Simulation summary

| Compound | Symmetry | Functional | Remark | Result |
|---|---|---|---|---|
| Ce<sub>6</sub>PaO<sub>12</sub> | R-3, no. 148 | r²SCAN+U | One compound that might be among its lowest competing phases, Ce16O27 (from the Materials Project, space group P1, with 86 atoms in its primitive cell), went uncalculated, so the energy above the hull may be too low | hull distance 0.0 meV/atom |
| HgMn2SnCl8 | P2/m | r²SCAN+U+rVV10 | - | hull distance 71 meV/atom; density 3.98 g/cm3; formation energy E<sub>f</sub> calculated with spin–orbit coupling (SOC) -1.236 eV atom⁻¹ |